Simulation summary

Cd$_2$BiCl (R3m) by PBE+D3(BJ) -> DOS within ~0.2 eV of E$_F$ 0.199 states/eV per atom, Fermi-surface average of v$_F$ 3.751 10⁵ m/s, elastic tensor component C$_{11}$ 34.65 GPa, elastic tensor component C$_{12}$ 47.23 GPa, elastic tensor component C$_{13}$ 11.62 GPa, elastic tensor component C$_{33}$ 14.89 GPa
Y$_3$Se$_4$, two-dimensional (2D) nanosheet by PBE -> DOS within ~0.2 eV of E$_F$ 0.265 states/eV per atom
CoNiGeSi (Pmc2$_1$), +3% strain applied along the [100] axis by PBEsol -> DOS within ~0.2 eV of E$_F$ 0.318 states/eV per atom, E$_{strain}$ 1.979 meV/atom, axial stress under uniaxial loading (tensile positive) 1.219 GPa
TiN (Fm-3m), on the lattice of ScN by LDA -> DOS within ~0.2 eV of E$_F$ 0.532 states/eV per atom, Fermi-surface average of v$_F$ 5.895 10⁵ m/s
Zn$_7$Mg (P-6m2) by RPBE -> DOS within ~0.2 eV of E$_F$ 0.226 states/eV per atom
W$_4$MoN$_5$ (Cm), P = 12 GPa by PW91 -> DOS within ~0.2 eV of E$_F$ 0.516 states/eV per atom
ThAs (Pm-3m) by PBEsol+SOC -> DOS within ~0.2 eV of E$_F$ 0.819 states/eV per atom, Fermi-surface average of v$_F$ 4.526 10⁵ m/s
Ge$_2$SbGaTe$_5$ (P3m1), -1.5% isotropic strain within the (0001) plane by rev-vdW-DF2 -> DOS within ~0.2 eV of E$_F$ 0.339 states/eV per atom
BaMn$_2$O$_3$ (Cmmm) by PBE -> DOS within ~0.2 eV of E$_F$ 0.342 states/eV per atom, spin polarization P close to the Fermi level -23.24 %, largest atomic spin magnetic moment 3.540 μ_B [measured: BaMn2O3 (monoclinic low-temperature antiferromagnetic phase, C2/m): ordered moment = 4.7 μB (for Mn, neutron powder diffraction)]
Dy2IrNi (Fm-3m) by r2SCAN -> DOS within ~0.2 eV of E$_F$ 3.448 states/eV per atom, Fermi-surface average of v$_F$ 1.014 10⁵ m/s, spin polarization P close to the Fermi level -86.61 %, largest atomic spin magnetic moment 4.771 μ_B
Ag2CuSn (Pmm2), +3% biaxial strain in the (010) plane by PBE -> DOS within ~0.2 eV of E$_F$ 0.296 states/eV per atom, mean biaxial stress (tension positive) 3.377 GPa
Ti3Hf2C2N3 (Cm), -4.5% biaxial strain in the (010) plane by PBEsol -> DOS within ~0.2 eV of E$_F$ 0.300 states/eV per atom, E$_{strain}$ 85.45 meV/atom, mean biaxial stress (tension positive) -30.71 GPa
SrRuO3 (I4/mcm), -3% biaxial strain in the (001) plane by LDA -> DOS within ~0.2 eV of E$_F$ 0.740 states/eV per atom, spin polarization P close to the Fermi level -7.82 %, largest atomic spin magnetic moment 0.632 μ_B [measured: unstrained SrRuO3 (perovskite, Pnma): ordered moment = 1.4 μB (for Ru, neutron diffraction)]
TiMoGe$_2$Si$_2$ (C2), (100) in-plane biaxial strain of +2.4%, no out-of-plane cell relaxation by PBE -> DOS within ~0.2 eV of E$_F$ 0.453 states/eV per atom
PtRuNi$_2$Si$_4$ (Pm), +1.6% isotropic strain within the (001) plane by PBE -> DOS within ~0.2 eV of E$_F$ 0.329 states/eV per atom, E$_{strain}$ 5.860 meV/atom, mean biaxial stress (tension positive) 4.299 GPa
B2 CoGa, +1% isotropic strain within the (110) plane by WC -> DOS within ~0.2 eV of E$_F$ 0.645 states/eV per atom, Fermi-surface average of v$_F$ 2.640 10⁵ m/s
La$_2$ScTiO$_6$ (Fm-3m) by AM05 -> DOS within ~0.2 eV of E$_F$ 0.408 states/eV per atom
TiZn$_2$ (Fd-3m) by PBEsol -> DOS within ~0.2 eV of E$_F$ 0.766 states/eV per atom, spin polarization P close to the Fermi level -24.74 %, Hill shear modulus 72.73 GPa, isotropic Young's modulus in the Voigt–Reuss–Hill (VRH) scheme 181.9 GPa, elastic tensor component C$_{11}$ 217.3 GPa, elastic tensor component C$_{12}$ 73.53 GPa
CsCl-type IrAl by PBE (remark: doubtful) -> DOS within ~0.2 eV of E$_F$ 0.267 states/eV per atom, Fermi-surface average of v$_F$ 4.558 10⁵ m/s
MgAgAuSn (F-43m) by PBEsol -> DOS within ~0.2 eV of E$_F$ 0.304 states/eV per atom
TaW (P3m1) by r2SCAN -> DOS within ~0.2 eV of E$_F$ 0.822 states/eV per atom
HfZrVN3 (P3m1), -2.4% biaxial strain in the (0001) plane by WC (remark: doubtful) -> DOS within ~0.2 eV of E$_F$ 0.471 states/eV per atom
CdTiO$_2$S (P4/mmm), same cell size and shape as PbTiO$_2$S by optB88-vdW -> DOS within ~0.2 eV of E$_F$ 0.163 states/eV per atom
cubic perovskite BaMoO3 (Pm-3m), at 10 GPa by r2SCAN -> DOS within ~0.2 eV of E$_F$ 0.353 states/eV per atom
VHfTa2C2 (Amm2), at 6 GPa by r2SCAN -> DOS within ~0.2 eV of E$_F$ 0.457 states/eV per atom
LaPt$_3$B (P6/mmm), -1.6% isotropic strain within the (0001) plane by PBEsol -> DOS within ~0.2 eV of E$_F$ 0.379 states/eV per atom, mean biaxial stress (tension positive) -4.124 GPa
ZrPdGe$_2$Si$_2$ (C2), same cell size and shape as ZrNiGe$_2$Si$_2$ by PBEsol -> DOS within ~0.2 eV of E$_F$ 0.484 states/eV per atom
SnReS4 (P2/m) by rev-vdW-DF2 -> DOS within ~0.2 eV of E$_F$ 0.621 states/eV per atom
Bi$_2$SbTe$_3$ (P-3m1) by rev-vdW-DF2 (remark: doubtful) -> DOS within ~0.2 eV of E$_F$ 0.688 states/eV per atom
MgZn$_5$P (P4/mmm) by PBEsol -> DOS within ~0.2 eV of E$_F$ 0.268 states/eV per atom
Hf$_2$MoS$_3$Te$_3$ (Cm) by LDA -> DOS within ~0.2 eV of E$_F$ 0.590 states/eV per atom
FeCoNi (P3m1), ε = +3% along [0001], all other strain components zero by PBE -> DOS within ~0.2 eV of E$_F$ 1.159 states/eV per atom, Fermi-surface average of v$_F$ 2.603 10⁵ m/s, spin polarization P close to the Fermi level -71.12 %, largest atomic spin magnetic moment 2.536 μ_B